Calculated properties

[PBE] orthorhombic Pt2SrCs2 (Ibam): calculated smallest valence-to-conduction band separation at the same k-point = 1.43 eV
[r2SCAN+rVV10] rhombohedral SnY2Tl2S5 (R3m): net magnetic moment μ = 0.00 μB per atom
[HSE06] monoclinic AuRbCl2 (C2/m): calculated smallest valence-to-conduction band separation at the same k-point = 5.02 eV
[r²SCAN] HgGeTeO6 (P312): G = 38 GPa, elastic modulus = 105 GPa
[r²SCAN] tetragonal BeLiAs (P4/nmm): G = 38 GPa, elastic modulus = 92 GPa
[r2SCAN+U] orthorhombic NiO2H (Pmn21): ρ = 5.14 g/cm³, DOS at EF = 0.184 per eV per atom [measured: NiO2H (β): density 4.6 g/cm³]
[r²SCAN] monoclinic InNaS2 (P2): volume per atom = 20.9 A^3/atom [measured: InNaS2 (R-3m): volume 20.76 Å³/atom (diffraction)]
[HSE06] trigonal AlAcI (P-3m1): calculated E_gap = 0.00 eV
[HSE06] tetragonal AgFr2AsBr6 (P4mm): calculated smallest valence-to-conduction band separation at the same k-point = 0.71 eV
[HSE06] orthorhombic NaGe2N3 (Cmc21): calculated smallest valence-to-conduction band separation at the same k-point = 4.13 eV
[HSE06] Ba2TeBrCl2 (I4/mmm): calculated E_gap = 2.45 eV
[r²SCAN] LaCl (R-3m): volume per atom = 34.5 A^3/atom
[r2SCAN+rVV10] triclinic LiClO4·H2O (P1): net magnetic moment μ = 0.00 μB per atom
[r²SCAN] Sc2In (P63/mmc): calculated E_gap = 0.00 eV
[r²SCAN] tetragonal Mo2K3NF6 (I4/mmm): calculated smallest valence-to-conduction band separation at the same k-point = 1.25 eV
[r²SCAN] hexagonal ZrCs2F6 (P63mc): volume per atom = 20.6 A^3/atom [measured: ZrCs2F6 (P-3m1): volume 19.81 Å³/atom (diffraction)]